Computed values

Mg16Ge16Sb31H (P2) / HSEsol / mean atomic volume 30.2 Å3/atom
Pa2CuAu3 (Fmmm, #69) / r2SCAN meta-GGA / mass density 15.41 g/cc / E_compound − E_competing phases 2 meV per atom / cohesive energy (E_coh) 4.96 eV/atom / DOS at EF 0.37 per eV per atom
La4FeCo3Si4(001) surface (P-42m, #111) / r2SCAN meta-GGA / surface energy σ 0.38 J m⁻²
Li15Mg3N7 (P3m1, #156) / HSE06 hybrid DFT / computed VBM–CBM gap 2.60 eV
Re3TcC2 (P-6m2, #187) / r2SCAN meta-GGA / mean atomic volume 11.5 Å3/atom
NdCo4B (P6/mmm) / r2SCAN meta-GGA / bulk modulus 156 GPa
FePd6(001) surface (C2/m, #12) / r2SCAN meta-GGA / surface energy σ 1.79 J m⁻²
HfZr2N4 (I-42d, #122) / DD-r²SCANH with spin-orbit coupling / computed VBM–CBM gap 1.58 eV
CoGa2 (Fddd, #70) / r²SCAN+rVV10 / net magnetic moment μ 0.33 μB per atom
8H-ZnS / HSE06 hybrid DFT / formation enthalpy -0.97 eV/atom [experiment: ZnS (zinc blende, F-43m): formation enthalpy -203 kJ/mol, or -1.05 eV/atom (298 K)]
Ga2TaSbO8 (Imm2, #44) / HSE06 hybrid DFT / n-type Fermi surface complexity factor Nv*K* from HSE06 1 / minimum eigenvalue of the electron effective mass tensor at the HSE06 level 0.34 m0 / HSE06 electron effective mass along the heaviest direction 0.66 m0 / smallest HSE06 direct gap between the first and second conduction bands near the band edge 0.50 eV / assured Nv*K* for electrons (HSE06) 1 / assured DOS mass md* for electrons from HSE06 0.43 m0
Gd3Mg2Si3O11N (I-4, #82) / r2SCAN meta-GGA / mean atomic volume 11.3 Å3/atom
In7As5Te3 (R3m, #160) / r²SCAN+rVV10 / net magnetic moment μ 0.00 μB per atom
Li4Zn3S5 (I-4m2), (101) surface, another cut / r2SCAN meta-GGA / surface energy σ 0.56 J m⁻²
body-centered cubic Au / r2SCAN meta-GGA / mean atomic volume 17.6 Å3/atom [experiment: Au (Fm-3m): volume 16.96 Å³/atom (diffraction)]
Nb12N13 (C2/m, #12) / r2SCAN meta-GGA / shear modulus G 202 GPa / tensile modulus 499 GPa
Ru2TiAl (Pmma) / OFR2 / mean atomic volume 13.7 Å3/atom
BaZrP2 (I4/mcm, #140) / r2SCAN meta-GGA / net magnetic moment μ 0.00 μB per atom
Rh2Si3Te3 (Pc, #7) / r²SCAN+rVV10 / shear modulus G 51 GPa / tensile modulus 128 GPa
Li2Mg3ZrO6 (Fddd, #70) / HSE06 hybrid DFT / net magnetic moment μ 0.00 μB per atom
AgI (P-3m1), (20-21) surface / r²SCAN+rVV10 / surface energy σ 0.23 J m⁻²
LaIrSe3 (Pnma, #62) / r2SCAN meta-GGA / mass density 8.42 g/cc / E_compound − E_competing phases 26 meV per atom / cohesive energy (E_coh) 5.06 eV/atom
Na3Li2Cu5O6F2 (P21/m, #11) / r2SCAN meta-GGA / mass density 4.42 g/cc / E_compound − E_competing phases 40 meV per atom / cohesive energy (E_coh) 3.98 eV/atom / DOS at EF 0.14 per eV per atom
NaAlCr4Te8 (F-43m, #216) / r2SCAN meta-GGA / largest atomic magnetic moment 3.20 μB / μ0M 0.35 T / min(E_non-FM) − EFM 2 meV per magnetic atom
LiY2CuSe4 (P2/m, #10) / r2SCAN meta-GGA / formation enthalpy -1.70 eV/atom
Nd2NiO4 (I4/mmm, #139) / r²SCAN+U / mass density 7.56 g/cc / E_compound − E_competing phases 46 meV per atom
ScThO3 (Pnma, #62) / r²SCAN+rVV10 / mean atomic volume 13.3 Å3/atom
Ti3BO (Pnma, #62), species: Ag O2 / r2SCAN meta-GGA / energy given off on taking up solid Ag 0 eV per Ag atom / first-step mass gain due to Ag uptake 0.0 % / energy liberated on incorporation of O2 10.49 eV per molecule / gravimetric O2 uptake in the first step 14.1 %
La2ScGaO6 (P21/c), (201) surface / r2SCAN meta-GGA / surface energy σ 1.33 J m⁻²
La2WO6 (Ccce) / HSE06 hybrid DFT / computed minimum direct energy gap 4.72 eV / computed band gap with SOC 4.56 eV
Hg2CdZnS4 (P2221, #17), neutral zinc vacancy, Zn-rich conditions / r2SCAN meta-GGA / formation energy E_f 4.07 eV
Ba5As3O (I4/mcm, #140) / r²SCAN+rVV10 / shear modulus G 23 GPa / tensile modulus 56 GPa